Simulation summary

crystal & space group & case & theory & remark & result & experiment \\
\hline
SrHOI & P6₃mc & - & HSE06 & - & calculated smallest direct gap 4.636 eV & - \\
wurtzite ZnO & P6₃mc & under biaxial strain of -1.2% in the (101̄0) plane & HSE06 & - & calculated smallest direct gap 2.516 eV; energy relative to the unstrained cell 2.111 meV/atom; mean in-plane stress, positive in tension -2.365 GPa & unstrained ZnO (P63mc): band gap = 3.28 eV (powder, 300 K, photoluminescence) \\
Ga₃BP₄ & P4̄m2 & - & GW (G0W0@HSE06) & - & calculated smallest direct gap 1.672 eV & - \\
AlTaO₄ & F4̄3m & - & HSE06 & - & calculated smallest direct gap 6.441 eV & - \\
CdAs₂O₆ & P3̄1m & at the lattice parameters of MgAs₂O₆ & GW (G0W0@r2SCAN) & - & calculated smallest direct gap 5.983 eV & - \\
rocksalt ScN & Fm3̄m & - & HSE06 & - & calculated smallest direct gap 2.023 eV & smallest direct gap = 2.1 eV (rock-salt) \\
Zr₃N₄ & R3̄m & - & GW (G0W0@HSE06) & - & calculated smallest direct gap 1.858 eV & Zr3N4 (cubic (c-Zr3N4), I-43d): band gap = 1.6 eV \\
LuTaSe₄ & P2/c & under uniaxial strain of -3% in the [010] direction, other dimensions fixed & DD-RSH-CAM & - & calculated smallest direct gap 1.252 eV & - \\
GeSi2 & I41/amd & -2% uniaxial strain along [100] & GFN1-xTB (tight binding) & doubtful: the gap is so narrow that the bands may be crossed or inverted & calculated smallest direct gap 0.102 eV & - \\
Ca₈N₂P₂TeSe & Amm2 & - & HSE06 & - & calculated smallest direct gap 1.931 eV & - \\
InAlSb₂ & P4̄m2 & under biaxial strain of +1.6% in the (001) plane & r2SCAN & - & calculated smallest direct gap 0.788 eV & - \\
CaMgSbCl & R3̄m & - & vdW-DF3-opt1 & - & calculated smallest direct gap 2.024 eV & - \\
double perovskite Ba₂ScNbO₆ & Fm3̄m & - & DD-r2SCANH & - & calculated smallest direct gap 4.872 eV & - \\
CaAg₂GeS₄ & I222 & - & DD-RSH-CAM & - & calculated smallest direct gap 2.326 eV & - \\
BiNbO₄ & Pbcn & - & r2SCAN & - & calculated smallest direct gap 2.965 eV & BiNbO4 (P-1): optical gap = 3.36 eV (at an unstated temperature, by diffuse reflectance, on a polycrystal) \\
NaBaLaWO₆ & F4̄3m & - & r2SCAN & - & calculated smallest direct gap 3.016 eV & - \\